DFT results

In experiments on Al4C3 (R-3m), the band gap is 2.3 eV (single crystal, optical absorption). At the DFT-PBE level, rhombohedral Al4C3 in R-3m shows a calculated largest gap near E_F of 1.319 eV and a calculated E_LUMO − E_HOMO of 1.319 eV.

According to HSE06@PBE, N substituting for O (next to 2 Al, 1 Ga and 1 In) in InGaAl2O6 in Cm (1 in 18) has a calculated largest gap near E_F of 2.212 eV, a calculated E_LUMO − E_HOMO of 1.948 eV, a total magnetization of the cell of 1 μB and a largest atomic spin magnetic moment of 0.231 μB.

At the DFT-HSE06 level, an As-on-Te substitution (AsTe) in a sheet of MoTe2 (12.5% As) shows a calculated largest gap near E_F of 0.525 eV, a calculated E_LUMO − E_HOMO of 0.483 eV, a total magnetization of the cell of 1 μB and a largest atomic spin magnetic moment of 0.276 μB.

According to DFT (LDA), a Ge-on-Ga substitution (GeGa) (next to 3 As and 1 P) in Ga2Al2PAs3 in R3m (1 in 8) has a calculated largest gap near E_F of 0.573 eV and a calculated E_LUMO − E_HOMO of 0.000 eV.

At the DFT-PBEsol level, a Br-on-S substitution (BrS) in CdZn3SeSTe2 in Cm (1 in 4) shows a calculated largest gap near E_F of 0.574 eV and a calculated E_LUMO − E_HOMO of 0.000 eV.

According to PBE0@PBE, a neutral Mo antisite on the W site (MoW) (site 2 of 2) in WMoTe2SSe in P1 (24-atom cell) has a calculated largest gap near E_F of 1.808 eV and a calculated E_LUMO − E_HOMO of 1.808 eV.

As measured, Al0.25Ga0.75N (alloy, amorphous) has an optical gap of 4.1 eV (film, from transmission cutoff near 300 nm, UV-visible transmission). At the HSE06@PBE level, a neutral Ga antisite on the Al site (GaAl) in Ga3AlN4 in P-43m (32-atom cell) shows a calculated largest gap near E_F of 3.267 eV and a calculated E_LUMO − E_HOMO of 3.267 eV.

At the HSE06@PBE level, a neutral O vacancy (VO) in NaSbO2 in C2/c (32-atom cell) shows a calculated largest gap near E_F of 1.368 eV and a calculated E_LUMO − E_HOMO of 1.368 eV.

According to PBE0@PBE, Be3ZnO4 in I-42m (under +0.5% of biaxial strain in the (001) plane) has a calculated largest gap near E_F of 7.071 eV and a calculated E_LUMO − E_HOMO of 7.071 eV.

At the DFT-PBE level, a neutral Li-on-Sb antisite in LiSbTe2 in R-3m (under -1% of biaxial strain in the (0001) plane (on the ordered crystal's own axes), 28-atom cell) shows a calculated largest gap near E_F of 0.999 eV and a calculated E_LUMO − E_HOMO of 0.000 eV.

In the lab, undoped In2O3 (Ia-3) shows a band gap of 2.6 eV (298 K, indirect). According to r²SCAN+rVV10, a N-on-O substitution (NO) (site 1 of 2) in Rh2O3(II)-type In2O3 (1 in 24) has a calculated largest gap near E_F of 1.165 eV and a calculated E_LUMO − E_HOMO of 1.165 eV.

At the DFT-HSE06 level, Sb substituting for Si (site 3 of 4) in GeSi2N4 in Pm (12.5% Sb) shows a calculated largest gap near E_F of 2.653 eV and a calculated E_LUMO − E_HOMO of 0.000 eV.

According to DFT-PBE, Li substituting for Pb (site 2 of 2) in Pb3SSe2 in C2/m (1 in 15) has a calculated largest gap near E_F of 0.524 eV and a calculated E_LUMO − E_HOMO of 0.000 eV.

According to DFT-PBEsol, As2PN5 in Cm has a calculated largest gap near E_F of 1.885 eV and a calculated E_LUMO − E_HOMO of 1.885 eV.

According to HSE06@PBE, a neutral O vacancy (VO) (site 1 of 6) in InGa2AlO6 in Cm (30-atom cell) has a calculated largest gap near E_F of 3.072 eV and a calculated E_LUMO − E_HOMO of 3.072 eV.

At the r²SCAN+rVV10 level, SnSi3Ge4 in P-43m shows a calculated largest gap near E_F of 0.474 eV and a calculated E_LUMO − E_HOMO of 0.474 eV.